Calculated properties

[WC] Ir (space group I4/mmm): volume = 14.6 Å³ per atom [measured: Ir (Fm-3m): volume = 14.15 Å³/atom (diffraction)]
[DFT (LDA)] Ti2Ni2GeSi (space group R3m): volume = 14.0 Å³ per atom
[PET-OMat-S (machine-learned potential)] Li7O2Cl3 (space group I4/mmm), at 6 GPa: volume = 11.5 Å³ per atom
[DFT-PBEsol] ZrSiC2 (space group P63mc), under biaxial strain of -1.5% in the (0001) plane: volume = 12.8 Å³ per atom
[HSE06+D3] CdAt2 (space group R-3m), at 0.5 GPa: volume = 38.4 Å³ per atom
[DFT-PBEsol] Zn2Cd2SSe2Te (space group Amm2): volume = 25.6 Å³ per atom
[DFT-PBEsol] NbZr3CN3 (space group Pmm2): volume = 11.7 Å³ per atom
[MS-B86bl] LiYAuIn (space group F-43m): volume = 19.9 Å³ per atom
[DFT-r2SCAN] CuIn (space group P6/mmm): volume = 18.3 Å³ per atom
[PBEsol0] Al8P3As4Sb (space group Pm): volume = 22.3 Å³ per atom
[MACE-MPA-0 (machine-learned potential)] Nb2VWAl2 (space group C2/m): volume = 16.3 Å³ per atom
[DFT-PBEsol] TiCuAg (space group I4mm): volume = 14.7 Å³ per atom
[DFT-r2SCAN] GaAl2B2N5 (space group R3m): volume = 8.8 Å³ per atom
[rVV10] Ti2Mo2Se5Te3 (space group P3m1): volume = 24.1 Å³ per atom
[DFT (LDA)] Re3Sn (space group Pm-3n): volume = 15.7 Å³ per atom
[SCAN+rVV10] InAl2P3 (space group Cc): volume = 21.8 Å³ per atom